First-principles data

FeGa₂ (space group Fm-3m) was studied in HSE06 (remark: not the ground state; doubtful), where its polycrystalline shear wave velocity equals 2.412 km s⁻¹ and its Debye temperature from elastic constants equals 328.8 K.
Ir4As4Se3S (space group R3) was studied in r2SCAN, where its minimum optical phonon frequency ω_min at the Γ point (imaginary modes negative) equals 119.5 1/cm.
Al₄TiGeO₁₀ (space group Amm2) was studied in HSE06, where its theoretical smallest valence-to-conduction band gap at the same k-point equals 5.227 eV.
Within HSE12s, InAgCu₂Sn₈ (space group I4/mmm) is found to have a theoretical bandgap of 0.00 eV.
Within vdW-DF-cx, RbCN (space group Pmmn) is found to have a Voigt–Reuss–Hill shear modulus of 5.01 GPa, a Young's modulus (Voigt–Reuss–Hill average) of 13.69 GPa, a Hill-averaged Poisson ratio of 0.365, a longitudinal acoustic velocity (polycrystalline average) of 3.141 km s⁻¹ and a polycrystalline shear wave velocity of 1.448 km s⁻¹.
Co₄Ni₆CuAg (space group I4/mmm) was studied in r2SCAN, where its volume equals 11.2 A^3/atom.
Al₃GaSiO₈ (space group Cm) was studied in HSEsol (remark: doubtful: it includes the strain energy of another functional's geometry), where its mixing energy relative to Al₄SiO₈ and Ga₄SiO₈ in the C2/m structure equals 11.59 meV per atom.
Al₂SeS (space group P3m1) (with the lattice vectors of Ga₂SeS) was studied in MACE-MPA-0+D3(BJ) (machine-learned potential), where its minimum optical phonon frequency ω_min at the Γ point (imaginary modes negative) equals 25.64 1/cm.
Cd3SnSe4 (space group I-42m) was studied in LDA, where its minimum optical phonon frequency ω_min at the Γ point (imaginary modes negative) equals 25.74 1/cm.
Sn₄GeS₅ (space group I4) was studied in r2SCAN, where its E_form equals -0.36 eV atom⁻¹.
orthorhombic AgCNS (-1% (001) biaxial strain) was studied in r2SCAN, where its volume equals 20.2 A^3/atom. In experiments on unstrained AgCNS (Pnnm), the volume is 20.16 Å³/atom (diffraction).
Within HSE06, Be₂CuInS₄ (space group I-42m) is found to have a theoretical bandgap of 2.88 eV.
ZrHfAlC (space group P-3m1) (on the lattice of ZrNbAlC) was studied in PBEsol, where its ρ_ph(300 K) in the ab plane equals 11.95 micro-ohm cm, its c-axis ρ_e-ph at 300 K equals 45.86 micro-ohm cm and its electronic mean free path ℓ at 300 K equals 11.10 nm.
Within PET-MAD-S 1.6+D3(BJ) (machine-learned potential), AlTe (space group R3m) (under 2 GPa) is found to have a volume of 29.1 A^3/atom.
Within Stillinger-Weber (force field), Zn2Cd2SeS3 (space group P1) is found to have a minimum optical phonon frequency ω_min at the Γ point (imaginary modes negative) of 74.84 1/cm.
K3Au3P2 (space group R-3m) was studied in r2SCAN, where its m_h* (harmonic average over directions) equals 0.678 m0.